First-principles data

formula & space group & system & measured & functional & remark & result \\
\hline
Ga₂Sc₃YN₆ & P3m1 & - & - & r²SCAN & - & CBM effective mass 0.33 m₀ \\
NbFeLiO₄ & Imma & +2.4% uniaxial strain along [100] & - & GGA-PBE & - & density of states within about 0.4 eV of the Fermi energy 0.346 states/eV per atom; near-EF spin polarization -86.77 %; largest local spin magnetic moment μ_spin 3.590 Bohr magnetons \\
ZrTi6N7 & C2/m & +0.75% biaxial strain in the (001) plane & - & GGA-PBEsol & - & volume 10 Å3/atom \\
HfSSe & P3m1 & - & - & r²SCAN & - & calculated Eg 0.7 eV \\
rock-salt lead(II) selenide & - & at 1 GPa & PbSe (Fm-3m) at ambient pressure: band gap = 0.27 eV (powder, diffuse reflectance) & GW (G0W0 from PBE) & - & calculated Eg 0.5 eV \\
titanium orthosilicate & Pmma & +1.5% biaxial strain in the (001) plane & - & PET-OMat-S (machine-learned potential) & - & volume 21 Å3/atom \\
Sc₂YN₃ & I4/mmm & - & - & LAK & - & ΔEf -2.0 eV/atom \\
CdSnS₂ & P4/mmm & - & - & GGA-PBEsol & without LO-TO splitting & ω_max(Γ) 200 cm^-1 \\